Computed values

With DFT (PBEsol), we obtain for monoclinic Hf$_2$Ta$_3$WC$_6$ (C2) (+2% uniaxial strain parallel to [100]) a DOS near E$_F$ (about ±0.4 eV) of 0.306 states/eV per atom.
With r2SCAN meta-GGA, we obtain for rhombohedral AuAg$_2$PdIn (R3m) ((0001) plane strained biaxially by -2.4%) a volume per atom of 17.5 A^3/atom.
Calculations on tetragonal ordered Zr$_{0.5}$Hf$_{0.5}$O$_2$ (P-4m2) ((001) plane strained biaxially by -2%) with HSE06@PBE yield a theoretical energy gap of 6.33 eV.
With PBE+D3(BJ), we obtain for rhombohedral MoReS$_2$Se$_2$ (R3m) a DOS near E$_F$ (about ±0.2 eV) of 0.526 states/eV per atom.
With vdW-DF-cx, we obtain for monoclinic ordered W$_{0.25}$Mo$_{0.75}$O$_3$ (Pm) (-0.75% uniaxial strain parallel to [100]) an orientationally averaged effective hole mass (harmonic average) of 1.713 m₀.
Calculations on Ti4Al2CN (P-3m1) (-1.5% uniaxial strain along [1-100]) with DFT (PBEsol) yield an a of 2.973 angstrom, a length of lattice vector c of 13.62 angstrom, a D$_{calc}$ of 4.290 g/cm³, a mean nearest-neighbour distance of 2.253 angstrom, a shortest Ti–X distance (X in the first shell) of 2.057 angstrom and a maximum first-shell bond length around titanium of 2.081 angstrom. When unstrained Ti2AlC0.5N0.5 (alloy, 211 MAX phase, P63/mmc) is measured, the density is 4.2 g/cm³.
Calculations on rhombohedral TiCrN$_2$ (R-3m) (at 4.5 GPa) with MACE-MPA-0 (machine-learned potential) yield a volume per atom of 8.7 A^3/atom.
With r2SCAN meta-GGA, we obtain for zinc-blende aluminum phosphide (+2.4% uniaxial strain parallel to [110]) a theoretical E$_g$^dir of 3.682 eV. Experimentally, unstrained AlP (zincblende, F-43m) has a smallest direct gap of 3.63 eV (4 K, optical).
With MACE-MPA-0 (machine-learned potential), we obtain for hexagonal SbB$_5$N$_6$ (P-6m2) (remark: doubtful: it includes the strain energy of another functional's geometry) a heat of formation of 0.67 eV/atom.
Calculations on orthorhombic TiRuO$_4$ (Cmmm) ((100) plane strained biaxially by -1.5%) with DFT (PBE) yield a DOS near E$_F$ (about ±0.2 eV) of 0.525 states/eV per atom, an electron spin polarization in an energy window around E$_F$ of -35.03 %, a maximum site-projected spin moment of 0.702 Bohr magnetons, a strain energy per atom of 8.971 meV per atom and an average in-plane stress (tensile positive) of -9.191 GPa.
With r2SCAN meta-GGA, we obtain for alpha-germanium nitride ((10-10) plane strained biaxially by +2%) a theoretical E$_g$^dir of 2.529 eV.
With WC, we obtain for tetragonal PbSrTi$_2$O$_6$ (P4mm) an orientationally averaged effective hole mass (harmonic average) of 1.488 m₀.
Calculations on tetragonal Sr$_2$HfSnO$_6$ (I4/m) (-3% uniaxial strain parallel to [110]) with SevenNet-l3i5 (machine-learned potential) yield a volume per atom of 13.6 A^3/atom.
With DFT (PBE), we obtain for face-centered cubic aluminum (input structure in space group R-3m) a volume per atom of 16.5 A^3/atom. As measured, Al (Fm-3m) has a volume of 16.41 Å³/atom (diffraction).
Calculations on LaScBr4Cl2 (Pm) (+1.5% uniaxial strain along [001]) with DFT (PBEsol) (remark: doubtful: it relaxed to a cell whose proportions differ from the given one's by over 8%) yield a theoretical E$_g$^dir of 2.341 eV.
With PW91, we obtain for cubic CaTaSbO$_6$ (F-43m) a theoretical energy gap of 3.22 eV.
With DFT (PBEsol), we obtain for HfSn3O8 (Cm) an average distance from the Sn site to the atoms in its nearest-neighbour shell of 2.073 angstrom.
With DFT (PBE), we obtain for rhombohedral CdSiN$_2$ (R3m) (at 8 GPa) a volume per atom of 11.9 A^3/atom.
With DFT-LDA, we obtain for 1T-chromium diselenide (+1.5% biaxial strain parallel to (0001), zero out-of-plane strain) a magnetic moment per atom of 0.73 Bohr magnetons per atom.
With DFT (PBE), we obtain for TiCo (P-6m2) a volume per atom of 13.5 A^3/atom.
Calculations on rhombohedral CoAg (R-3m) with optB88-vdW yield a DOS near E$_F$ (about ±0.2 eV) of 1.122 states/eV per atom, a mean Fermi speed of 3.220 10⁵ m/s, an electron spin polarization in an energy window around E$_F$ of -73.60 % and a maximum site-projected spin moment of 1.733 Bohr magnetons.
With MACE-MPA-0 (machine-learned potential), we obtain for L10 TiGa (P4/mmm) (+2.4% uniaxial strain parallel to [001]) a lowest ω$_{opt}$(Γ) (< 0 if imaginary) of 152.9 cm^-1.
With DFT (PBEsol), we obtain for a two-dimensional crystal of ordered Mg$_{0.5}$Cd$_{0.5}$Cl$_2$ (uniaxial ΔL/L$_0$ = +2% along the in-plane direction orthogonal to a shortest lattice vector) a strain energy per atom of 1.412 meV per atom and a 2D uniaxial stress σ (positive in tension) of 0.582 N/m.
With r2SCAN meta-GGA, we obtain for orthorhombic ordered Ga$_{0.5}$Al$_{0.5}$P$_{0.5}$Sb$_{0.5}$ (Pmm2) ((010) plane strained biaxially by +1%) (remark: without LO-TO splitting) a highest optical phonon frequency at Γ of 392 cm^-1.
Calculations on Ga3TeSe2 (Cm) with MACE-MPA-0+D3(BJ) (machine-learned potential) yield a heat of formation of -0.50 eV/atom.
With DFT (PBEsol), we obtain for Ag3Cu2Cl5 (C2/m) (-2% biaxial strain in the (010) plane) a theoretical energy gap of 0.60 eV.
With rev-vdW-DF2, we obtain for trigonal MoSeTe (P-3m1) ((0001) plane strained biaxially by +0.5%) an a of 3.438 angstrom, a length of lattice vector c of 13.58 angstrom, a D$_{calc}$ of 7.228 g/cm³, a mean nearest-neighbour distance of 2.611 angstrom, a shortest Mo–X distance (X in the first shell) of 2.554 angstrom and a maximum first-shell bond length around molybdenum of 2.724 angstrom.
Calculations on trigonal ordered CuAl$_{0.25}$Ga$_{0.75}$O$_2$ (P-3m1) ((0001) plane strained biaxially by +1.2%) with PET-OMAD-S (machine-learned potential) yield a volume per atom of 10.9 A^3/atom.
With DFT (PBE), we obtain for KLaRu2O6 (Amm2) (+3.6% biaxial strain in the (001) plane) a strain energy per atom of 30.57 meV per atom and an average in-plane stress (tensile positive) of 10.76 GPa.
With HSE06 hybrid DFT, we obtain for sulvanite-type copper tantalum selenide (-1.5% uniaxial strain parallel to [111]) a theoretical E$_g$^dir of 2.986 eV.
Calculations on Na2Zn2O3 (P21/c) (-1.2% biaxial strain in the (100) plane) with HSE06@PBE yield a theoretical energy gap of 2.84 eV.
Calculations on trigonal GeSi$_4$C (P3m1) with vdW-DF-cx yield a DOS near E$_F$ (about ±0.2 eV) of 0.138 states/eV per atom.